compound, space group, system, theory, remark, result, lab value
Pb2HfTiO6, I4mm, at 7.5 GPa, GGA-PBEsol, doubtful, electron effective mass 0.78 m_e, -
TaNbC2, Pmm2, on the lattice of TaNbN2, GGA-PBEsol, -, density of states within about 0.2 eV of the Fermi level 0.711 states/eV per atom; mean Fermi velocity 4.022 10⁵ m/s, -
ordered In0.25Ga0.75P0.5Sb0.5, R3m, -, r²SCAN, -, density of states within about 0.2 eV of the Fermi level 0.019 states/eV per atom, -
MoFe2B4, Immm, -1.5% uniaxial strain along [010], GGA-PBEsol, -, "density of states within about 0.2 eV of the Fermi level 0.553 states/eV per atom; spin polarisation near the Fermi level -65.67 %; largest spin moment on one atom 0.749 μB; energy relative to the unstrained cell 1.889 meV/atom; uniaxial stress, positive in tension -4.402 GPa", -
ordered Ta0.875Nb0.125, Im-3m, -, GGA-PBE, -, volume 18.3 Å³/atom, -
Pt5InP, P4/mmm, biaxially strained by +1.5% in the (001) plane, GGA-PBEsol, -, "density of states within about 0.2 eV of the Fermi level 0.160 states/eV per atom; energy relative to the unstrained cell 7.688 meV/atom; mean in-plane stress, positive in tension 5.294 GPa", -
cubic Cs3Sb, -, "uniaxially strained by -3% along [110], zero transverse strain", r²SCAN, -, "energy relative to the unstrained cell 3.661 meV/atom; uniaxial stress, positive in tension -0.781 GPa", -
FeCo7, P-6m2, "+1.6% equibiaxial strain in (0001), other strain components zero", GGA-PBEsol, doubtful, energy relative to the unstrained cell 9.421 meV/atom, -
ordered Mg0.5Zn0.5O, R-3m, -, GGA-PBE, -, shear modulus (Hill average) 76.50 GPa; Young's modulus (Hill average) 197.7 GPa; energy relative to the Pmn21 structure 20.81 meV/atom, -
ScLuO3, P3m1, biaxially strained by +0.8% in the (0001) plane, HSE, -, calculated smallest direct gap 5.800 eV, -
C11b Cr2Al, -, uniaxial strain ε = +1% along [110], CHGNet 0.3.0 (machine-learned potential), -, lowest optical phonon at the zone centre (negative if imaginary) 169.8 cm⁻¹, -
MgS, F-43m, -, r²SCAN, -, volume 22.7 Å³/atom, MgS (Fm-3m): volume 17.61 Å³/atom (diffraction)
YB3O6, Ibam, -, GGA-PBEsol, -, calculated band gap 5.02 eV, -
face-centered cubic Li, -, -, LDA, -, "density of states within about 0.2 eV of the Fermi level 0.507 states/eV per atom; mean Fermi velocity 7.777 10⁵ m/s; Drude plasma energy (mean over directions) 6.586 eV; resistivity times mean free path, ρλ (mean over directions) 9.407 10⁻¹⁶ Ω m²", Li (Im-3m): plasma energy 6.4 eV (Drude fit to optical data)
LaScTa2O8, Cm, biaxially strained by +1% in the (001) plane, MACE-MPA-0 (machine-learned potential), -, volume 14.1 Å³/atom, -
ordered In0.75Al0.25Sb0.5As0.5, C2, biaxially strained by +1.6% in the (100) plane, r²SCAN, -, volume 30.6 Å³/atom, -
Si5C3Ge2, I-4m2, -, GFN1-xTB (tight binding), -, volume 15.1 Å³/atom, -
rhombohedral LaAlO3, R-3c, uniaxial strain ε = +0.75% along [11-20], GGA-PBEsol, -, lattice constant a 5.343 Å; lattice constant c 13.06 Å; density 6.559 g/cm³; mean distance to the nearest neighbour 2.012 Å; shortest distance from Al to its first shell of neighbours 1.897 Å; longest distance from Al to its first shell of neighbours 1.905 Å, "unstrained LaAlO3 (perovskite, R-3c): a = 3.793 Å (pseudocubic lattice parameter), density 6.532 g/cm³ (from unit-cell volume)"
Co4FePt3, I4/mmm, -, GGA-PBE, -, volume 13.1 Å³/atom, -
InAuO, Cmme, -, GGA-PBE, doubtful: it includes the strain energy of another functional's geometry, formation energy -0.27 eV/atom, -
monoclinic NiP2, C2/c, -, TASK, -, calculated band gap 0.56 eV, "band gap 0.5 eV (monoclinic, polycrystal, thermal gap, extrapolated to 0 K, resistivity versus temperature)"
Ni2H, R-3m, uniaxial strain ε = +1% along [0001], LAK, -, magnetic moment 0.37 μB/atom, -
ordered Cd0.5Hg0.5S, R3m, -, Stillinger-Weber (force field), -, volume 25.0 Å³/atom, -
FeSi-type OsSi, P213, -, GGA-PBE, -, calculated band gap 0.51 eV, band gap 0.34 eV (cubic)